NaNd3SiS7 (space group #173); DFT-r2SCAN; E_form -1.90 eV per atom
BeB2N2 (space group #156); DFT-r2SCAN; E_form -0.66 eV per atom
MgCdAlSi2N5 (space group #122); DFT-HSE06; E_form -0.99 eV per atom
β-molybdenum digermanide (space group #139); DFT-r2SCAN; E_form -0.10 eV per atom
Ti3W2C4N (space group #166); DFT-r2SCAN; E_form -0.85 eV per atom
CrMn5RhIr5Pd (space group #123); DFT-r2SCAN; E_form -0.41 eV per atom
Mn2CrAl intermetallic (space group #225); DFT-r2SCAN; E_form -0.18 eV per atom
potassium aluminum silicide KAlSi (space group #129); r2SCAN+rVV10; E_form -0.16 eV per atom
Mn6Ge2B (space group #225); DFT-r2SCAN; E_form -0.10 eV per atom
MnCo3 intermetallic (space group #225); DFT-r2SCAN; E_form -0.10 eV per atom
magnesium indium fluoride MgInF3 (space group #221); DFT-r2SCAN; E_form -2.96 eV per atom
palladium platinum arsenide Pd2PtAs6 (space group #61), non-spin-polarized; r2SCAN+rVV10; E_form -0.44 eV per atom
Ge6Si6PoS23 (space group #1); r2SCANh; E_form -0.56 eV per atom
Na2PtAl2 intermetallic (space group #166); DFT-r2SCAN; E_form -0.45 eV per atom
AlGe2As (space group Pmn21); r2SCAN+rVV10; E_form -0.23 eV per atom
strontium beryllium sulfide Sr2BeS3 (space group #62); DFT-HSE06; E_form -1.87 eV per atom
W5Mo2Te14 (space group Ama2); r2SCAN+rVV10; E_form -0.13 eV per atom
zinc titanium oxide Zn2Ti3O8 (space group #31); DFT-r2SCAN; E_form -2.77 eV per atom
W2ReAl2 intermetallic (space group #65); DFT-r2SCAN; E_form -0.15 eV per atom
scandium hafnium cobalt silicide ScHfCo2Si2 (space group #31); DFT-r2SCAN; E_form -0.80 eV per atom
Li20Al4H7F25 (space group R3); DFT-r2SCAN; E_form -2.70 eV per atom
MoGaGe (space group Pnma); DFT-r2SCAN; E_form 0.00 eV per atom
scandium magnesium arsenide Sc3MgAs4 (space group #221); DFT-r2SCAN; E_form -1.26 eV per atom
thallium copper sulfide TlCu3S2 (space group #164); r2SCAN+rVV10; E_form -0.24 eV per atom; vs experiment: TlCu3S2 (C2/m): formation enthalpy -159 kJ/mol (298 K, EMF)